First-principles data

Calculations on C14H8S2 (No. 14) with GW (G₀W₀@PBEsol) yield a theoretical bandgap energy of 4.32 eV.

With r2SCAN+D3(BJ), we obtain for CS2 (Pa-3) (at 2 GPa) an enthalpy relative to the P42/mnm phase of -11.20 meV atom⁻¹.

With DD-RSH-CAM, we obtain for C2Cl16Si6 (No. 2) (under 4.5 GPa pressure) a theoretical direct gap E_g,dir of 7.296 eV.

Calculations on Ba3Ta2CrO9 (No. 164) with vdW-DF-cx (remark: doubtful: it includes the strain energy of another functional's geometry) yield an E_form of -3.16 eV/atom.

With PBEsol, we obtain for LaAgGa (No. 194) a second-order elastic constant C33 of 48.58 GPa, a second-order elastic constant C44 of 26.92 GPa, a Poisson's ratio (Voigt–Reuss–Hill average) of 0.303, a longitudinal acoustic velocity (polycrystalline average) of 3.556 km/s, a polycrystalline transverse sound velocity of 1.889 km/s and a Debye temperature from elastic wave velocities of 221.7 K.

With r2SCAN, we obtain for TiWMoCo (No. 44) (uniaxial strain ∥ [010]: +1%, transverse dimensions constant) a net magnetic moment μ of 0.36 Bohr magnetons per atom.

Calculations on Sc5In4Ge (P4/mmm) (-3% biaxial strain in the (110) plane) with r2SCAN yield a volume of 20.8 Å3/atom.

Calculations on Ge2SiC (No. 160) with PET-OMAD-S (machine-learned potential) yield an E_form of 0.39 eV/atom.

With MACE-MPA-0 (machine-learned potential), we obtain for Mn5In (No. 65) (+1% axial strain in the [010] direction) an energy difference ΔE with respect to the unstrained lattice of 0.306 meV atom⁻¹ and a uniaxial stress (tension positive) of 0.773 GPa.

With SCAN+rVV10, we obtain for AgNi8CuSn2 (No. 156) a mean density of states in a window of roughly ±0.4 eV centred on E_F of 1.035 states/eV per atom.

Calculations on K2In (P6/mmm) with AM05 yield a second-order elastic constant C13 of 3.87 GPa, a second-order elastic constant C33 of 16.92 GPa, a second-order elastic constant C44 of 2.49 GPa, a Poisson's ratio (Voigt–Reuss–Hill average) of 0.319, a longitudinal acoustic velocity (polycrystalline average) of 2.465 km/s and a polycrystalline transverse sound velocity of 1.270 km/s.

Calculations on BaCu2O2 (No. 141) ((110) biaxial strain, ε_∥ = +3%, ε_⊥ = 0) with PBEsol (remark: doubtful: two programs disagree under PBEsol) yield an energy difference ΔE with respect to the unstrained lattice of 13.67 meV atom⁻¹.

With PBEsol, we obtain for TiPdPb (No. 216) (remark: without LO-TO splitting) a highest Γ-point phonon frequency of 203 cm^-1.

Calculations on Ag2Cu2O3 (No. 141) (under 9 GPa pressure) with PBEsol yield a spin polarisation near the Fermi level of 5.17 %.

Calculations on silicon tetrabromide (No. 217) with HSE06+D3 (remark: doubtful: two programs disagree under rev-vdW-DF2) yield a volume of 43.4 Å3/atom. Experimentally, SiBr4 (P21/c) has a volume of 33.91 Å³/atom (147 K, diffraction).

Calculations on Sr4Ni3PdIn4 (No. 6) ((010)-plane biaxial strain: +1%) with r2SCAN (remark: doubtful) yield an energy difference ΔE with respect to the unstrained lattice of 0.816 meV atom⁻¹.

With PBEsol, we obtain for YScOS2 (No. 129) an E_form of -2.55 eV/atom.

Calculations on Nb6MoCo5 (No. 71) with r2SCAN yield an E_form of -0.13 eV/atom.

Calculations on BaPt2B2 (I4/mmm) with PET-OMat-S (machine-learned potential) yield a compression modulus of 101 GPa.

Calculations on Ga2Mg5Bi (No. 139) ((001) biaxial strain, ε_∥ = +1.6%, ε_⊥ = 0) with v2-sregTM yield a mean density of states in a window of roughly ±0.2 eV centred on E_F of 0.412 states/eV per atom.

Calculations on SrCaNI (R-3m) with PBEsol yield a softest optical mode frequency at q = 0 (negative if unstable) of 49.03 cm^-1.

Calculations on Hf3Se2Te4 (No. 164) with rVV10 yield a compression modulus of 31 GPa.

With SevenNet-l3i5 (machine-learned potential), we obtain for LaPdZn (No. 62) (+1% axial strain in the [001] direction) (remark: doubtful: it relaxed to a cell whose proportions differ from the given one's by over 8%) an energy difference ΔE with respect to the unstrained lattice of 0.184 meV atom⁻¹ and a uniaxial stress (tension positive) of 0.270 GPa.

Calculations on Cs2SiS3 (C2/m) (+1% uniaxial strain along [100]) with HSE06 yield a distance from S to its farthest first-shell neighbor of 2.198 Å and an average transverse strain of -0.219 %.